First-principles data

1. MnTcF6 (space group P42nm): DFT-r2SCAN formation energy per atom -2.62 eV atom⁻¹
2. MoNi5Be4 (space group P4/mmm): DFT-r2SCAN formation energy per atom -0.37 eV atom⁻¹
3. Ho2CoPa4O14 (space group C2/m): r²SCAN+U compression modulus 211 GPa
4. TiV2Si3 (space group P63/mmc): DFT-r2SCAN density 4.58 g/cc, cohesion energy 4.87 eV atom⁻¹, N(E_F) 0.66 per eV per atom
5. MnCN2 (space group Pnma): DFT-HSE06 calculated energy band gap 4.00 eV [experimental value: MnCN2 (R-3m): band gap 3.4 eV (powder, 295 K, N K-edge X-ray emission and absorption)]
6. CsGeBr2Cl (space group Cm): DFT-HSE06 calculated energy band gap 1.42 eV
7. CuHg2AsSe4 (space group Cm): r²SCAN+rVV10 V/N 26.0 A^3/atom
8. YFe(BO3)2 (space group R32): r²SCAN+U maximum on-site magnetic moment 4.06 μB, spontaneous magnetization 0.00 T, FM stabilisation energy against the most favourable competing order -42 meV per magnetic atom
9. K2HgBr4 (space group Fd-3m): r²SCAN, from the elastic constants polycrystalline P-wave velocity V_P 2.45 km s⁻¹, polycrystalline transverse sound velocity 1.04 km s⁻¹, Debye temperature θ_D calculated from elastic constants 104 K
10. Rb2VMoF6 (space group Fm-3m): DFT-PBE maximum on-site magnetic moment 2.19 μB, spontaneous magnetization 0.07 T, Fermi-level spin polarization magnitude 99 %
11. K2PdAs2 (space group Cmcm): an optimally tuned hybrid (PBE-based) tuned short-range exact-exchange admixture 19.6 %, spread of the WF selected for tuning 3.52 Å²
12. Sr3CrO5 (space group I4/mcm): DFT-PBE density 4.80 g/cc, formation energy ΔE_cp relative to the most competing phases 22 meV per atom, cohesion energy 5.27 eV atom⁻¹
13. CsTaB2O6 (space group Cc): r²SCAN+rVV10 V/N 14.2 A^3/atom [experimental value: CsTaB2O6 (Pmn21): volume 14.41 Å³/atom (diffraction)]
14. LiOH·H2O (space group P2), compare: structure: DFT-PBEsol GGA-PBEsol atomic volume 6.67 A^3/atom, PBEsol formation energy -1.268 eV atom⁻¹ [experimental value: LiH3O2 (C2/m): volume 7.59 Å³/atom (diffraction); LiOH(H2O) (C2/m): formation enthalpy -188.77 kcal/mol (single crystal, 298 K)]
15. KNaPdTe2 (space group Pmmn): DFT-r2SCAN density 4.69 g/cc, formation energy ΔE_cp relative to the most competing phases 28 meV per atom, cohesion energy 2.98 eV atom⁻¹
16. NiO(OH) (space group Pmn21): DFT-r2SCAN density 5.25 g/cc, cohesion energy 4.24 eV atom⁻¹ [experimental value: NiO(OH) (β): density 4.6 g/cm³]
17. Tl2CdSnTe4 (space group I-42m): r²SCAN+rVV10 calculated smallest direct gap 0.73 eV
18. ZnMnS2 (space group I-42d): DFT-r2SCAN density 3.74 g/cc, formation energy ΔE_cp relative to the most competing phases 10 meV per atom, cohesion energy 3.69 eV atom⁻¹
19. spinel ZnFe2O4 (space group Fd-3m): r²SCAN+U E(trial's own order) − E(lowest order found, collinear or not) 0.6 meV per magnetic atom, noncollinear stabilization energy with the crystal structure held fixed 0.7 meV per magnetic atom, angle between the closest noncollinear magnetic moments 60 degrees, stabilisation energy of non-collinear magnetic order with respect to the lowest-energy collinear order 0.6 meV per magnetic atom, noncoplanar stabilization energy relative to the most stable coplanar or collinear spin configuration 0.0 meV per magnetic atom, energy of the FM state above the lowest magnetic order (collinear or noncollinear) 7 meV per magnetic atom
20. ScMn2Ge2 (space group I4/mmm): DFT-r2SCAN calculated energy band gap 0.00 eV
21. LiCuRu2O6 (space group Immm): DFT-r2SCAN (remark: the magnetic order is undecided) maximum on-site magnetic moment 1.19 μB, spontaneous magnetization 0.47 T, Fermi-level spin polarization magnitude 89 %, FM stabilisation energy against the most favourable competing order 2 meV per magnetic atom
22. LiLaTe2 (space group P3m1): DFT-PBE V/N 35.0 A^3/atom
23. KAuTe (space group Pmc21): DFT-PBE density 5.77 g/cc, formation energy ΔE_cp relative to the most competing phases 12 meV per atom, cohesion energy 2.78 eV atom⁻¹
24. Na3BiMg2O6 (space group C2/m): DFT-r2SCAN V/N 11.5 A^3/atom